Simulation summary

At the PET-OMAD-S (machine-learned potential) level, GaScN₂ (P3m1) (in the ScInN₂ lattice) shows an elastic constant C44 of 54.58 GPa, a polycrystalline Poisson's ratio ν (Hill average) of 0.219, a longitudinal wave velocity of the polycrystalline aggregate of 6.205 km s⁻¹, a transverse sound velocity vt of the polycrystalline aggregate of 3.723 km s⁻¹ and a Debye characteristic temperature from elastic data of 499.8 K. At the PET-OMAD-S (machine-learned potential) level, delafossite AgInO2 (R-3m) shows an average κL at 300 K of 12.43 W/mK, an in-plane (⊥ c) lattice thermal conductivity at 300 K of 10.94 W/mK, a c-axis component of the lattice thermal conductivity tensor at 300 K of 15.40 W/mK and a κl,avg (300 K, no isotope scattering) of 12.48 W/mK. At the DFT-PBEsol level, BeCdSSe (R3m) shows a harmonic mean of the directional hole effective masses of 0.379 m_0, an arithmetic mean of the Voigt and Reuss shear moduli of 27.33 GPa, an E_Hill of 72.04 GPa, an elastic constant C11 of 98.27 GPa and an elastic constant C12 of 42.30 GPa. At the PBE+rVV10L level, fluorite-type PtAl2 (Fm-3m) shows a wavenumber of the lowest-lying optical phonon at the Brillouin zone centre (negative if imaginary) of 233.0 cm-1. According to revPBE, D022-TiGa3 (I4/mmm) (remark: doubtful: it includes the strain energy of another functional's geometry) has a formation energy from the elements of -0.32 eV per atom. According to DFT (LDA), Sm-type elemental lithium (shear strain of +3.38% between the [11-20] and [0001] directions) has a N(E) within ~0.2 eV of EF of 0.488 states/eV per atom, an average electron speed at the Fermi level of 7.610 10⁵ m/s, a direction-averaged Drude plasma frequency of 6.615 eV, a directionally averaged resistivity–mean free path product of 9.233 10⁻¹⁶ Ω m², a strain energy Es of 0.489 meV atom⁻¹ and a τ_shear of 0.220 GPa. Experimentally, unstrained Li (Im-3m) has a plasma energy of 6.4 eV (by fitting optical data). According to DFT-PBEsol, Heusler LiPd2Ge (Fm-3m) has a formation energy from the elements of -0.62 eV per atom. At the DFT-PBEsol level, 2H-zinc monosulfide (at 8 gigapascals) shows an elastic constant C33 of 189.6 GPa, an elastic constant C44 of 25.71 GPa, a polycrystalline Poisson's ratio ν (Hill average) of 0.371, a longitudinal wave velocity of the polycrystalline aggregate of 5.813 km s⁻¹, a transverse sound velocity vt of the polycrystalline aggregate of 2.630 km s⁻¹ and a Debye characteristic temperature from elastic data of 339.0 K. As measured, ZnS (P63mc) at ambient pressure has a C33 of 140.8 GPa, a C44 of 28 GPa (single crystal, ultrasonic) and a Poisson's ratio of 0.31 (single crystal). As measured, ZnS (phase not stated) at ambient pressure has a longitudinal speed of sound of 5.51 km/s and a Debye temperature of 315 K (calorimetric, limit T to 0 K). As measured, ZnS (sphalerite, F-43m) at ambient pressure has a transverse speed of sound of 2.56 km/s (mean value for mineral).